Computed values

At the PBE+D3(BJ) level, GaAlNSb (R3m) (at 4 GPa) shows a volume of 17 Å³ per atom.
At the PBEsol level, orthorhombic NiGe shows a lattice constant a of 5.321 Å, a lattice constant b of 3.439 Å, a lattice constant c of 5.736 Å, a density of 8.310 g/cm³, a mean distance to the nearest neighbour of 2.324 Å and a shortest distance from Ni to another atom of 2.324 Å. Measurements on NiGe (Pnma) find a = 5.381, b = 3.428, c = 5.811 Å (diffraction, on the paper's own axes).
According to PBEsol, GaFeMo (I4mm) (remark: doubtful) has a density of states within about 0.2 eV of the Fermi level of 0.750 states/eV per atom and a mean Fermi velocity of 2.933 10⁵ m/s.
At the MACE-MPA-0 (machine-learned potential) level, Cd2PbS3 (Cc) (Cc configuration) shows a transverse speed of sound in a polycrystal of 1.048 km/s and an elastic Debye temperature of 115.4 K.
According to PBE+D3(BJ), AlB7N8 (Amm2) has a volume of 10 Å³ per atom.
At the PBEsol level, Ge2CO6 (C2) shows a volume of 11 Å³ per atom.
According to PBEsol, TiZrPb2O6 (Pmm2) (-1% biaxial strain parallel to (001)) has an energy relative to the unstrained cell of 1.447 meV/atom and a mean in-plane stress, positive in tension of -1.615 GPa.
At the PBEsol level, GaAlSc2O6 (Cm) shows a volume of 11 Å³ per atom.